Calculated properties

Crystal, Symmetry, System, Functional, Remark, Result, measured
BeCu₂PbTe₄, Ama2, -, optPBE-vdW, doubtful: it includes the strain energy of another functional's geometry, configurational energy (I4̄ ordering taken as zero) 9.491 meV per atom, -
Rh₂RuAl₄, R3m, +1% (0001) biaxial strain, PET-OMat-S (machine-learned potential), -, V/N 15.0 Å³ per atom, -
ZrSn₃S₈, Cm, -, r2SCAN+D3(BJ), -, formation energy -0.87 eV/atom, -
Ba2PtCu, Amm2, -, DFT-PBEsol, -, formation energy -0.38 eV/atom, -
Pt₈Cu, I4/mmm, -, DFT-PBEsol, -, theoretical band-gap energy 0.00 eV, -
Cr₂NiZn, P4/mmm, -, DFT (LDA), -, mean density of states in a window of roughly ±0.4 eV centred on E_F 0.801 states/eV per atom; maximum zone-centre vibrational frequency of the computational cell 309.5 1/cm; maximum local spin moment 1.199 Bohr magnetons; magnetocrystalline anisotropy energy (positive for an easy axis) -0.025 meV per atom; K_u -0.355 MJ/m³; atomic orbital magnetic moment (most magnetic element) -0.003 Bohr magnetons, -
TiAl5TaCr2, Cm, -, DFT-PBEsol, -, formation energy -0.14 eV/atom, -
Zn2Cd2SSe2Te, Amm2, -, vdW-DF-C09, -, effective mass of electrons 0.07 m0, -
Ge₂SeTe, P2₁/m, +1.12% shear deformation between [100] and [010], r2SCAN+rVV10, -, ⟨d_NN⟩ 2.624 angstrom; shortest Ge–neighbor distance in the first coordination shell 2.547 angstrom; longest center-to-vertex distance in the Ge coordination polyhedron 3.397 angstrom, -
W5Ag3, C2/m, -, DFT-PBEsol, -, formation energy 0.63 eV/atom, -
cubic double perovskite lead cobalt tungstate, -, -, DFT-PBEsol, -, formation energy -1.52 eV/atom, -
NbMo₂Te₆, C2/m, -, rVV10, -, V/N 27.4 Å³ per atom, -
TaPt6Sn, P4/mmm, on the lattice of TaPt6Ga, hybrid DFT (HSE06), -, theoretical band-gap energy 0.00 eV, -
CsScZnF₆, P312, -, DFT (r2SCAN), -, volumetric mass density 3.523 g/cm3; ⟨d_NN⟩ 2.140 angstrom; a-axis length 5.501 angstrom; c 6.423 angstrom; average of the 6 shortest interatomic distances from the Zn site 2.044 angstrom, -
beta-acetonitrile (ethanenitrile), -, +3% [010] uniaxial strain, CHGNet 0.3.0+D3(BJ) (machine-learned potential), -, V/N 10.0 Å³ per atom, "unstrained C2H3N (Cmc21): volume = 10.74 Å³/atom (206 K, diffraction)"
GeP4S7, P-3m1, -, DFT (LDA), -, V/N 17.2 Å³ per atom, -
Zr2S3Se, Fmm2, -, GFN1-xTB (tight binding), -, mean density of states in a window of roughly ±0.2 eV centred on E_F 1.487 states/eV per atom, -
yttrium orthoarsenate, I4₁/amd, -, DFT-PBEsol, -, V/N 10.9 Å³ per atom, volume = 12.40 Å³/atom (diffraction)
CrSn₁₂, Im3̄, -, DFT-PBEsol, -, net magnetic moment μ 0.25 μ_B/atom, -
Pb₂OSe, P4/nmm, -, LAK, -, harmonic mean of the directional hole effective masses 0.830 m0, -
In4Hf3PbTe4, Pm, -, rVV10, -, V/N 30.0 Å³ per atom, -
CoPdAu₂In, P3m1, -2% [0001] uniaxial strain, HISS, -, V/N 18.3 Å³ per atom, -
Lu₃Rh₂Pt, P4/mmm, -, PET-OMAD-S (machine-learned potential), -, formation energy -1.00 eV/atom, -
Si13C, I-4m2, -, PET-OMat-S (machine-learned potential), -, minimum optical phonon frequency ω_min at the Γ point (imaginary modes negative) 90.15 1/cm, -
Co₂PdNi₉, P4/mmm, -, SevenNet-0 (machine-learned potential), -, formation energy 0.06 eV/atom, -
SrSc₂ZrO₆, P4/mmm, -, TPSS, doubtful: it includes the strain energy of another functional's geometry, formation energy -2.95 eV/atom, -
Y₅HfN₆, C2/m, -, MACE-MPA-0 (machine-learned potential), -, formation energy -1.79 eV/atom, -
weberite-type La₃NbO₇, Pnma, -, hybrid DFT (HSE06), -, elastic-constant Debye temperature T_D 426.8 K, -
C₁₈H₁₀Cl₂Sb₂O₄, P2₁/c, -, r2SCAN+D3(BJ), -, V/N 11.7 Å³ per atom, -
Cd₃AsCl₃, Pm, -, DFT-PBEsol, -, compression modulus 16 GPa, -
In₇AlN₈, Cm, pressurized to 8 GPa, DFT-PBEsol, doubtful: the gap is so narrow that the bands may be inverted, harmonic mean of the directional hole effective masses 0.126 m0, -
Cr₂MoVN₄, P6̄m2, -2.25% (0001) biaxial strain, hybrid DFT (HSE06), -, theoretical band-gap energy 0.00 eV, -